First-principles data

Formula; Symmetry; Case; Theory; Remark; Result; expt.
Ga2Rh3La; P6/mmm; Hg on the Ga site, 16.7% Hg; PBEsol+DMFT; -; "largest paramagnetic-state d-shell local moment at long times 0.048 μ_B; largest instantaneous d-shell moment m_inst 1.188 μ_B"; -
La2Be2O5; C2/c; Br on the O site (site 3 of 4), 1 in 20; HSE06; -; "calculated maximum gap around the Fermi energy 4.109 eV; calculated ε(lowest unoccupied) − ε(highest occupied) 1.007 eV; cell spin magnetic moment 1 μ_B; largest local spin magnetic moment μ_spin 0.147 μ_B"; -
infinite-layer SrCuO2; P4/mmm; Ga substituting for Cu, 1 in 8; r²SCAN-L; -; density of states N(E) averaged over approximately EF ± 0.4 eV 0.159 states/eV per atom; -
Zn3AsBr2I; Pm; neutral vacancy on the Zn sublattice (next to 1 As and 3 Br), 28-atom cell, from the pure elements; LDA; doubtful: it includes the strain energy of another functional's geometry; E_f 2.53 eV; -
MoWSiGe3; Cm; neutral vacancy on the W sublattice, 36-atom cell; AM05; -; density of states N(E) averaged over approximately EF ± 0.4 eV 0.201 states/eV per atom; -
Na3Ba3PBi2; P31m; neutral F interstitial, 27-atom cell, from the pure elements; r2SCAN; -; E_f -4.30 eV; -
triclinic TaBiO4; -; La on the Ta site (site 1 of 2), 1 in 4; HSE06; doubtful; calculated maximum gap around the Fermi energy 2.460 eV; undoped TaBiO4 (P-1): band gap = 2.77 eV (powder, UV-visible diffuse reflectance)
BiCdCsBr6; P312; -; PBEsol; -; volume per atom 40.5 Å³ per atom; -
Mo3NbTi2; C2; Cr on the Mo site (next to 6 Mo, 4 Nb and 4 Ti), 1 in 12; LDA; -; density of states N(E) averaged over approximately EF ± 0.4 eV 0.971 states/eV per atom; -
Al4GaP2As3; Imm2; (100) face, 5.9 Å film; HSE06; -; calculated direct gap Eg,dir 1.153 eV; -
Hf2Si; I4/mcm; (100) face, 9.8 Å film; r2SCAN; -; WF 2.92 eV; -
RuBa3NaO6; R-3c; Cs on the Ba site, 1 in 12; r²SCAN+rVV10; not the ground state; "cell spin magnetic moment 11 μ_B; largest local spin magnetic moment μ_spin 1.648 μ_B"; -
Mg5Zn3O8; P2/m; Li substituting for Mg (site 2 of 3), 1 in 10; TASK; -; "cell spin magnetic moment 0.940 μ_B; largest local spin magnetic moment μ_spin 0.097 μ_B"; -
Cu3PdLa3; Imm2; neutral antisite Cu on the La sublattice (12-fold site), 35-atom cell; HSE06; -; density of states N(E) averaged over approximately EF ± 0.4 eV 0.627 states/eV per atom; -
ZnNiCoTi; I-4m2; (100) face, 5.8 Å film; r2SCAN; -; E_surf 2.39 J m⁻²; -
Ru5TiSi4; P4/mmm; -; r2SCAN; -; calculated band gap 0.00 eV; -